Simulation summary

Within DFT-r2SCAN, the (010) surface of orthorhombic LaNiSi2 [Cmcm] (terminated by La over Si) is found to have a work function of 2.31 eV.
Experimentally, Mg (P63/mmc) has a work function of 3.66 eV. The (110) surface of body-centered cubic magnesium (terminated by Mg over Mg) was studied in DFT-r2SCAN, where its work function equals 3.82 eV.
The (100) surface of CuAu-type NbIr (terminated by Ir over Nb) was studied in DFT-r2SCAN, where its work function equals 4.46 eV.
The (210) surface of orthorhombic IrPdB [Fdd2] (terminated by Ir2B2 over Pd) was studied in DFT-r2SCAN, where its work function equals 5.15 eV.